DFT results

Task: estimate the r²SCAN result for orthorhombic RhCuAuIn (Pmmm).
Answer: λ at the reflectance dip 440 nm and reflectance at the dip minimum 48 %

Task: estimate the HSE result for triclinic CrNbF6 (P-1).
Answer: magnitude of the largest Cr magnetic moment within atomic spheres 3.15 μB and magnitude of the largest Nb magnetic moment within atomic spheres 0.48 μB

Q: What does r2SCAN+U+rVV10 give for monoclinic CsCoRuCl6 (C2)?
A: The calculated minimum direct energy gap is 0.64 eV.

Q: What does r2SCAN+rVV10 give for orthorhombic Hg4TeS3 (Pmn21)?
A: The average atomic basin volume of mercury from Bader analysis is 26.2 Å^3, the average atomic basin volume of tellurium from Bader analysis is 37.6 Å^3 and the average atomic basin volume of sulfur from Bader analysis is 26.3 Å^3.

Task: estimate the r²SCAN result for tetragonal Ba4AuIn2 (I4/mmm).
Answer: volume-normalized absorption cross section of a small nanosphere in water (400–700 nm) 35 μm²/μm³ and volume-normalized absorption cross section of a small nanosphere in water (700–1350 nm) 8.3 μm²/μm³

Q: What does r²SCAN give for orthorhombic Ag4Au3Ga (Immm)?
A: The Fermi-level DOS including spin-orbit effects is 0.28 per eV per atom.

Task: estimate the r2SCAN+rVV10 result for triclinic C17H13ClFNO3 (P-1).
Answer: nearest-neighbour C–H distance 1.07 Å, distance between nearest carbon atoms 1.20 Å, nearest-neighbour C–O distance 1.21 Å, nearest-neighbour C–F distance 1.35 Å, nearest-neighbour C–N distance 1.41 Å and nearest-neighbour C–Cl distance 1.73 Å

Q: What does r2SCAN+rVV10 give for monoclinic La4GeTeS2 (P2/m)?
A: The ⟨q_Bader⟩(La) is 1.57 e, the ⟨q_Bader⟩(Ge) is -1.88 e, the ⟨q_Bader⟩(Te) is -1.37 e and the ⟨q_Bader⟩(S) is -1.52 e.

Task: estimate the r2SCAN+U shifted to the HSE06 gap result for Zn3Co2Al4O12 (C2/m).
Answer: b-axis refractive index at 589 nm 1.94, index of refraction at 589 nm for light polarized 26° from the c-axis 1.95 and refractive index for 589 nm light polarised at an angle of 51° to the a-axis 2.00

Task: estimate the r2SCAN+rVV10 result for La5Sn2P2 (Cmce).
Answer: tin 5p band centre (filled states only, Fermi level at zero) -1.87 eV, P 3p electron count per atom (filled states) 3.8 and phosphorus 3p band centre (filled states only, Fermi level at zero) -2.67 eV

Task: estimate the r²SCAN result for cubic Ti2CoCu (Fm-3m).
Answer: intraband plasma frequency 3.89 eV, square root of the mean-square Fermi velocity 4.34 ×10⁵ m/s, ρ·λ 15.0 ×10⁻¹⁶ Ω m² and transport spin polarization 83 %

Task: estimate the r2SCAN+U result for RbBaMnO4 (Pnma).
Answer: bulk modulus B_0 54 GPa

Task: estimate the r²SCAN result for Zr2Nb4C3Sb3 (C2/c).
Answer: ΔH_f -0.64 eV per atom

Q: What does r²SCAN give for monoclinic Y2Pd3Au2 (C2/m)?
A: The spectral reflectance R(λ) at 450 nm is 41 %, the spectral reflectance R(λ) at 550 nm is 45 %, the spectral reflectance R(λ) at 633 nm is 48 % and the spectral reflectance R(λ) at 650 nm is 49 %.

Task: estimate the r²SCAN result for TiW4B6 (Cmmm).
Answer: ⟨q_Bader⟩(Ti) 1.53 e, ⟨q_Bader⟩(W) 0.79 e and ⟨q_Bader⟩(B) -0.78 e

Task: estimate the r²SCAN result for spinel tricobalt tetrasulfide.
Answer: VB1–VB2 splitting in the spin channel of the VBM 0.00 eV

Task: estimate the r2SCAN+U result for tetragonal LiFeInF6 (P42nm).
Answer: highest spin moment in any atom-centred sphere 3.47 μB and energy by which the best altermagnetic configuration is favored over the best non-altermagnetic one -0.6 meV per magnetic atom

Q: What does r²SCAN give for orthorhombic CaGdGa3O7 (Cmm2)?
A: The Ca-site V_zz is -4.03 ×10²¹ V/m², the EFG asymmetry (Ca) is 0.43, the modulus of the calcium nuclear quadrupole coupling e²Qq/h is 3.97 MHz, the highest-frequency Ca NQR line is 0.835 MHz, the Gd-site V_zz is -24.4 ×10²¹ V/m² and the EFG asymmetry (Gd) is 0.02.

Task: estimate the r²SCAN result for Ba2Sn3Sb (Fmmm).
Answer: PDOS(E_F) of barium 5d orbitals per eV per atom of Ba 0.28, PDOS(E_F) of tin 5s orbitals per eV per atom of Sn 0.097, PDOS(E_F) of tin 5p orbitals per eV per atom of Sn 0.40, PDOS(E_F) of antimony 5s orbitals per eV per atom of Sb 0.085 and PDOS(E_F) of antimony 5p orbitals per eV per atom of Sb 0.26

Q: What does r²SCAN give for Nb2Pd9Te (P4/mmm)?
A: The calculated E_g (with SOC) is 0.00 eV.

Q: What does r2SCAN+rVV10 give for triclinic C13H15F5OZn (P-1)?
A: The m_e* is 8.90 m_0.

Task: estimate the r²SCAN result for trigonal LiSr3In2 (P-3m1).
Answer: ΔH_f -0.40 eV per atom

Q: What does r²SCAN give for trigonal Dy2CF2 (P-3m1)?
A: The ΔH_f is -2.73 eV per atom.

Task: estimate the r2SCAN+U result for trirutile Cr2WO6.
Answer: ΔH_f -2.32 eV per atom

Task: estimate the r2SCAN+U result for tetragonal NiRhNbO6 (P42nm).
Answer: ⟨q_Bader⟩(Ni) 1.43 e, ⟨q_Bader⟩(Rh) 1.86 e, ⟨q_Bader⟩(Nb) 2.89 e and ⟨q_Bader⟩(O) -1.03 e

Q: What does r²SCAN give for Ca4NiCu (C2/c)?
A: The magnetization M is 0.00 Bohr magnetons per atom.

Task: estimate the r²SCAN result for rhombohedral YScMg2Ag4 (R-3m).
Answer: unscreened free-carrier plasma energy ħω_p 5.00 eV, minimum unscreened plasma energy over polarizations 4.85 eV, lowest plasmon energy ħω_pl 11.31 eV, plasmonic FOM (−Re ε/Im ε) at 633 nm 0.74, percentage of solar radiation absorbed by an opaque slab 32 % and VLT (10 nm film) 45 %

Task: estimate the HSE result for monoclinic Ge2VO6 (C2/c).
Answer: magnitude of the largest V magnetic moment within atomic spheres 0.78 μB

Task: estimate the HSE result for monoclinic C7H8N2O2 (Cc).
Answer: calculated minimum direct energy gap 2.71 eV and calculated E_g (with SOC) 2.71 eV
Measurements on it find an optical gap of 2.49 eV (powder, diffuse reflectance).

Q: What does r²SCAN give for orthorhombic ZrMn4Ge6 (Fmm2)?
A: The Ge 4p electron count per atom (filled states) is 2.8 and the germanium 4p band centre (filled states only, Fermi level at zero) is -3.60 eV.

Q: What does r²SCAN give for orthorhombic Sr3Mg11 (Immm)?
A: The interband imaginary permittivity ε″ at 0.5 eV is 104, the interband imaginary permittivity ε″ at 0.75 eV is 71, the interband imaginary permittivity ε″ at 1 eV is 47, the interband imaginary permittivity ε″ at 1.25 eV is 28, the interband imaginary permittivity ε″ at 1.5 eV is 19 and the interband imaginary permittivity ε″ at 2 eV is 11.

Q: What does r²SCAN give for Na3YNp2S6 (C2/m)?
A: The magnitude of the Np spin magnetic moment with spin-orbit coupling is 3.50 μB and the total spin magnetic moment with spin-orbit coupling is 7.74 μB per formula unit.